{"formula": "Zr3TiOs3Si2", "sg": "P-62m", "xc": "r2SCAN meta-GGA", "mean atomic volume [Å^3/atom]": 16.6}
{"formula": "Tl3YBr6", "sg": "P21/c", "xc": "HSE06 hybrid DFT", "calculated band-gap energy [eV]": 4.13}
{"formula": "ZrOsH6", "sg": "R-3m", "xc": "a learned potential, which relaxed it where DFT didn't", "MLIP-optimized volume [Å^3/atom]": 7.14, "MLIP formation energy of the MLIP-relaxed structure [eV atom⁻¹]": -0.052, "E_hull (ML potential only, no DFT relaxation) [meV per atom]": 180}
{"formula": "Sr3N2Te", "sg": "Pnma", "xc": "HSE06 hybrid DFT", "ΔEf [eV atom⁻¹]": -0.93}
{"formula": "KTlI2", "sg": "Cm", "xc": "HSE06 hybrid DFT", "calculated band-gap energy [eV]": 3.44}
{"formula": "WNi2Os3", "sg": "Pm", "xc": "DFT (PBE)", "ΔEf [eV atom⁻¹]": -0.04}
{"formula": "Na6Pt3H10", "sg": "I4/mmm", "xc": "r2SCAN meta-GGA", "density [g cm⁻³]": 4.52, "E_hull (compound itself excluded from the hull) [meV per atom]": 30, "cohesive energy [eV atom⁻¹]": 2.87}
{"formula": "RbNiCl3", "sg": "Pm-3m", "xc": "r2SCAN meta-GGA", "mean atomic volume [Å^3/atom]": 22.7, "lab value": "RbNiCl3 (P63/mmc): volume 24.74 Å³/atom (diffraction)"}
{"formula": "As2O3", "sg": "P21", "xc": "HSE06 hybrid DFT", "calculated band-gap energy [eV]": 4.63, "lab value": "As2O3 (phase not stated): band gap 4.0 eV (approximate value)"}
{"formula": "NaNi2S2", "sg": "Amm2", "xc": "r²SCAN+rVV10", "magnetic moment per atom [Bohr magnetons per atom]": 0.00}
{"formula": "Bi3SbI4", "sg": "Cm", "xc": "HSE06 hybrid DFT", "calculated band-gap energy [eV]": 1.26}
{"formula": "Mg3Al2O6", "sg": "C2/m", "xc": "r²SCAN+U", "ΔEf [eV atom⁻¹]": -3.13}
{"formula": "BaMg2Mo3O12", "sg": "R-3c", "xc": "r²SCAN+U", "ΔEf [eV atom⁻¹]": -2.46}
{"formula": "CsGaF4", "sg": "P4/mmm", "xc": "PBE0", "calculated band-gap energy [eV]": 8.53}
{"formula": "PtGa", "sg": "P213", "xc": "r2SCAN meta-GGA", "shear modulus [GPa]": 62, "elastic modulus [GPa]": 169}
{"formula": "TiAl3-type VPt3", "xc": "DFT (PBE)", "magnetic moment per atom [Bohr magnetons per atom]": 0.00, "lab value": "saturation moment per atom 0.025 μB (4.2 K, high-field magnetization to 150 kOe)"}